First-principles data

C36 Co₂Ti by EAM (force field) -> average volume per atom 13.1 Å^3/atom; vs observed: Co2Ti (Fd-3m): volume = 12.55 Å³/atom (diffraction)
InAl2P3 [Pmm2], +3% uniaxial strain along [010] by DFT (PBE) -> average volume per atom 22.8 Å^3/atom